Computed values

Q: What does DFT (r2SCAN) give for Ba<sub>3</sub>ZnNb<sub>2</sub>O<sub>9</sub> in P-3m1, #164?
A: The energy above the convex hull is 0.0 meV per atom, the atomization energy per atom is 6.08 eV per atom and the density is 6.50 g/cm^3.
Measurements on it find a density of 6.511 g/cm³ (1:2 ordered hexagonal perovskite, theoretical density from lattice parameters).

Q: What does DFT (r2SCAN) give for RuCuAl2 in Cmme?
A: The volume-normalised absorption cross-section of a small spherical particle in water over 400–700 nm is 11 μm²/μm³ and the volume-normalised absorption cross-section of a small spherical particle in water over 700–1350 nm is 6.9 μm²/μm³.

Q: What does DFT (r2SCAN) give for Ag3Zn4 in Immm?
A: The density is 9.07 g/cm^3.

Task: estimate the r2SCAN+U result for CrPO<sub>4</sub> in Pnma, #62.
Answer: average volume per atom 10.5 Å^3/atom
When CrPO4 (Imma) is measured, the volume is 11.74 Å³/atom (diffraction).

Q: What does DFT (r2SCAN) give for Rh<sub>3</sub>PtSn<sub>4</sub> in Pm, #6?
A: The free-carrier plasma frequency is 5.08 eV, the rms band velocity at the Fermi level is 7.28 ×10⁵ m/s, the ρ<sub>0</sub> × λ is 14.5 ×10⁻¹⁶ Ω m², the ħω_p,min is 3.27 eV, the plasma frequency along the direction where it is highest is 6.11 eV and the resistivity × MFP along the best axis is 10.0 ×10⁻¹⁶ Ω m².

Task: estimate the DFT (r2SCAN) result for Co<sub>2</sub>NiCuN in P4/mmm, #123.
Answer: magnitude of e²qQ/h at the Ni site 17.7 MHz, highest Ni NQR frequency 8.83 MHz, V<sub>zz</sub>(Cu) 0.21 ×10²¹ V/m², EFG asymmetry parameter η at the Cu site 0.00, magnitude of e²qQ/h at the Cu site 1.11 MHz and highest Cu NQR frequency 0.555 MHz

Q: What does DFT (r2SCAN) give for TbHo<sub>2</sub>TmN<sub>4</sub> in P2/m, #10?
A: The average volume per atom is 14.3 Å^3/atom.

Task: estimate the DFT (r2SCAN) result for CaNb<sub>3</sub>O<sub>6</sub> in Immm, #71.
Answer: average Bader volume of Ca 11.2 Å3, average Bader volume of Nb 12.2 Å3 and average Bader volume of O 12.4 Å3

Q: What does r2SCAN+rVV10 give for Sr<sub>3</sub>Y<sub>3</sub>MgS<sub>8</sub> in R-3m, #166?
A: The free-carrier plasma frequency is 2.49 eV, the rms band velocity at the Fermi level is 5.32 ×10⁵ m/s, the ρ<sub>0</sub> × λ is 42.3 ×10⁻¹⁶ Ω m², the ħω_p,min is 2.44 eV, the plasma frequency along the direction where it is highest is 2.52 eV and the resistivity × MFP along the best axis is 42.0 ×10⁻¹⁶ Ω m².

Task: estimate the DFT (r2SCAN) result for YFe in Pnma, #62.
Answer: average Bader charge of Y 1.41 e and average Bader charge of Fe -1.41 e

Q: What does DFT (r2SCAN) give for La<sub>2</sub>Cu<sub>2</sub>Zn<sub>3</sub> in C2/m, #12?
A: The free-carrier plasma frequency is 3.76 eV, the rms band velocity at the Fermi level is 4.14 ×10⁵ m/s, the ρ<sub>0</sub> × λ is 16.3 ×10⁻¹⁶ Ω m², the ħω_p,min is 3.01 eV, the plasma frequency along the direction where it is highest is 4.48 eV and the resistivity × MFP along the best axis is 13.2 ×10⁻¹⁶ Ω m².

Task: estimate the r2SCAN+SOC result for C<sub>14</sub>H<sub>14</sub>BrNO in P-1, #2.
Answer: r²SCAN bandgap including SOC 2.12 eV

Task: estimate the DFT (r2SCAN) result for Ta<sub>6</sub>Al<sub>7</sub> in R-3m, #166.
Answer: interband part of Im ε(ω) at a photon energy of 0.5 eV 76, interband part of Im ε(ω) at a photon energy of 0.75 eV 45, interband part of Im ε(ω) at a photon energy of 1 eV 33, interband part of Im ε(ω) at a photon energy of 1.25 eV 25, interband part of Im ε(ω) at a photon energy of 1.5 eV 26 and interband part of Im ε(ω) at a photon energy of 2 eV 25

Task: estimate the r2SCAN+rVV10 result for C<sub>13</sub>H<sub>14</sub>Cl<sub>2</sub>CoN<sub>2</sub> in P2<sub>1</sub>/m, #11.
Answer: per-atom electron population of the occupied N(2p) states 3.6, centre of gravity of the occupied N 2p states with respect to the top of the valence band -5.53 eV, per-atom electron population of the occupied H(1s) states 0.7, centre of gravity of the occupied H 1s states with respect to the top of the valence band -6.11 eV, per-atom electron population of the occupied Co(3d) states 7.3 and centre of gravity of the occupied Co 3d states with respect to the top of the valence band -2.00 eV

Q: What does DFT (r2SCAN) give for CoPt<sub>3</sub> in Cmmm, #65?
A: The volume-normalised absorption cross-section of a small spherical particle in water over 400–700 nm is 13 μm²/μm³ and the volume-normalised absorption cross-section of a small spherical particle in water over 700–1350 nm is 2.8 μm²/μm³.

Q: What does r2SCAN shifted to the HSE06 gap give for CsPaMoO6 in Imma?
A: The calculated absorption onset relative to the band gap is 0.53 eV, the direct-transition absorption onset at α = 10 × 10⁴ cm⁻¹ is 3.55 eV, the direct absorption coefficient at 589 nm is 0.00 per μm and the ideal solar cell efficiency for a 0.5 μm thick absorber with direct absorption only is 4.0 %.